First-principles data

a (101̄0)-oriented 6H-ZnS surface [No. 186] (top layer ZnS, then ZnS, from the bulk band edges) was studied in HSE06, where its CBM depth below vacuum equals 3.67 eV. Measurements on ZnS (phase not stated) find an electron affinity of 3.82 eV (300 K).

The (001) surface of GdBi2O4Cl [P4/mmm] (ending in half a plane of Cl over Bi, from the bulk band edges) was studied in HSE06, where its CBM depth below vacuum equals 5.07 eV.

Within HSE06, the (101) surface of Sr2NiWO6 [I4/m] (ending in half a plane of Ni over O, from the bulk band edges) is found to have a CBM depth below vacuum of 1.24 eV.

The (100) surface of AgInAl4Se8 [C2] (ending in Se over AlSe and AgInAl2Se4, from the bulk band edges) was studied in r2SCAN+rVV10, where its CBM depth below vacuum equals 4.88 eV.

a (100)-oriented PNF₂ surface [No. 36] (top layer F, then PN, from the bulk band edges) was studied in HSE06, where its CBM depth below vacuum equals 0.90 eV.

a (100)-oriented PbZrO₃ surface [No. 38] (top layer ZrO₂, then PbO, from the bulk band edges) was studied in r2SCAN, where its CBM depth below vacuum equals 1.71 eV.

Within r2SCAN+rVV10, a (110)-oriented MgCdZn₂Se₄ surface [No. 121] (top layer MgCdSe₂, then Zn₂Se₂, from the bulk band edges) is found to have a CBM depth below vacuum of 4.05 eV.

The (100) surface of SnS [P212121] (ending in Sn over Sn and S, from the bulk band edges) was studied in HSE06, where its CBM depth below vacuum equals 3.62 eV. When SnS (orthorhombic (GeS-type, Pnma)) is measured, the electron affinity is 3.78 eV ((100) face, photoemission plus optical absorption).

a (110)-oriented Ca₂SiF₈ surface [No. 12] (top layer F, then Ca, from the bulk band edges) was studied in HSE06, where its CBM depth below vacuum equals -0.86 eV.

a (0001)-oriented PbBi₄Te₇ surface [No. 164] (top layer Te, then Bi, Te and Pb, from the bulk band edges) was studied in r2SCAN+rVV10, where its CBM depth below vacuum equals 4.46 eV.

a (011̄)-oriented NH₄Zn₄(NH₃)(PO₄)₃ surface [No. 2] (top layer H (out of H₂O), then O, HO (out of H₂O) and N, from the bulk band edges) was studied in r2SCAN, where its CBM depth below vacuum equals 2.33 eV.

a (101̄0)-oriented ordered ZnSe₀.₅S₀.₅ surface [No. 156] (top layer ZnSe, then ZnS, from the bulk band edges) was studied in r2SCAN, where its CBM depth below vacuum equals 3.98 eV.